KTmCdBr6 (space group P-31c) by HSE06 (remark: 4f levels left out) → computed min. direct gap 4.73 eV
1T-zirconium disulfide by r2SCAN + spin-orbit coupling → r²SCAN bandgap including SOC 1.17 eV; vs observed: band gap = 1.7 eV (1T)
Ag3CuF6 (space group No. 14) by r2SCAN → magnetic moment per atom 0.00 μB per atom
CLa6Rh2 (space group No. 14) by r2SCAN → avg. Bader vol. (La) 28.0 Å^3, avg. Bader vol. (Rh) 33.5 Å^3, avg. Bader vol. (C) 17.5 Å^3
AlAuPd (space group No. 63) by r2SCAN → average volume per atom 15.3 Å³/atom
AgAu3Ba2Sb4 (space group No. 115) by r2SCAN+rVV10 → barium 5d density of states at the Fermi energy per eV per barium atom 0.25, silver 4d density of states at the Fermi energy per eV per silver atom 0.089, gold 5d density of states at the Fermi energy per eV per gold atom 0.16, antimony 5s density of states at the Fermi energy per eV per antimony atom 0.035, antimony 5p density of states at the Fermi energy per eV per antimony atom 0.57
Al4CoCuY2 (space group No. 38) by r2SCAN → volume-normalised absorption cross-section of a small spherical particle in water over 400–700 nm 16 μm²/μm³, volume-normalised absorption cross-section of a small spherical particle in water over 700–1350 nm 4.9 μm²/μm³
Cr2LuSi2 (space group No. 139) by r2SCAN → interband ε_2 at 3 eV 19, interband ε_2 at 5 eV 7.4
CrV6Sb3O24 (space group R3) by r2SCAN+U → energy above hull (E_hull) 0.0 meV per atom, volumetric mass density 3.47 g cm⁻³, ΔH_f (incl. SOC) -2.104 eV/atom
AmFrPo2 (space group No. 166) by r2SCAN+rVV10 → americium 6d density of states at the Fermi energy per eV per americium atom 0.12, americium 5f density of states at the Fermi energy per eV per americium atom 1.95, polonium 6p density of states at the Fermi energy per eV per polonium atom 0.60
C6H10N18O4 (space group No. 14) by r2SCAN+rVV10 → m_e* along b 7.3 mₑ, electron m* at 2° relative to the c axis 35 mₑ
F9Mn2PbRb3 (space group No. 164) by r2SCAN+U → d_NN(Mn–F) 2.09 Å, d_NN(Pb–F) 2.40 Å, d_NN(Rb–F) 3.04 Å